3R-tungsten disulfide in R3m, under an applied pressure of 1.5 GPa
functional: PBE+D3(BJ)
calculated lowest direct bandgap: 1.969 eV
experiment: WS2 (3R, R3m) at ambient pressure: smallest direct gap 2.06 eV (77 K, A exciton transition energy, exciton binding not added)

YSc2InN4 in I-4m2, +1.6% uniaxial strain along [110]
functional: WC
calculated lowest direct bandgap: 0.657 eV

ordered GeCd$_{0.5}$Zn$_{0.5}$O$_2$ in Cm
functional: HSEsol
calculated lowest direct bandgap: 2.241 eV

cubic perovskite barium titanate
functional: PBE0
calculated lowest direct bandgap: 3.994 eV
experiment: band gap 3.41 eV (thermal gap from high-temperature equilibrium conductivity (above 600 C), conductivity minimum vs PO2)

Hf3SnO8 in P4/mmm
functional: rev-vdW-DF2
calculated lowest direct bandgap: 1.638 eV

aluminum tantalate in I4$_1$md, (001) in-plane biaxial strain of +3%, no out-of-plane cell relaxation
functional: HSE06@PBE
calculated lowest direct bandgap: 4.654 eV

cubic tungsten trioxide, (110) in-plane biaxial strain of +2%, no out-of-plane cell relaxation
functional: GW (G0W0@LDA)
calculated lowest direct bandgap: 2.150 eV
experiment: unstrained WO3 (P21/c): smallest direct gap 3.5 eV (direct optical gap, photoelectrochemical)

rubidium scandium silver chloride (Rb$_2$ScAgCl$_6$) in P4/mmm, uniaxial [110] strain of +1%
functional: GGA-PBE
calculated lowest direct bandgap: 2.230 eV

SiO2 in C2221, +3% uniaxial strain along [001]
functional: HSE06@PBE
calculated lowest direct bandgap: 7.458 eV
experiment: unstrained SiO2 (P42/mnm): optical gap 8.75 eV (single crystal, 290 K, optical absorption threshold)

cesium rubidium tin iodide (CsRbSnI$_6$) in F$\bar{4}$3m, uniaxial [111] strain of +2.25%
functional: HSE06 hybrid DFT
calculated lowest direct bandgap: 0.737 eV

ordered Mg$_{0.5}$Zn$_{0.25}$Hg$_{0.25}$S$_{0.25}$Te$_{0.75}$ in Pmm2, under biaxial strain of +1% in the (001) plane
functional: HSE06@PBE
calculated lowest direct bandgap: 1.423 eV

HfZrI4Cl4 in P2, on the lattice of HfZrBr4Cl4
functional: PBE0
calculated lowest direct bandgap: 3.088 eV

lithium thallium indium fluoride (LiTl$_2$InF$_6$) in Fm$\bar{3}$m
functional: PBE0@PBE
calculated lowest direct bandgap: 6.021 eV

potassium magnesium arsenide (KMgAs) in P4/nmm, at the lattice parameters of KMgSb
functional: PBEsol+D3(BJ)
calculated lowest direct bandgap: 0.911 eV

IGZO in R3m, under biaxial strain of +1% in the (0001) plane
functional: GGA-PBEsol
calculated lowest direct bandgap: 1.165 eV
experiment: unstrained InGaZnO4 (R-3m): band gap 3.27 eV (powder, optical gap)

Sc$_2$Ge$_2$Te$_5$ in P$\bar{3}$m1
functional: DFT-LDA
calculated lowest direct bandgap: 0.653 eV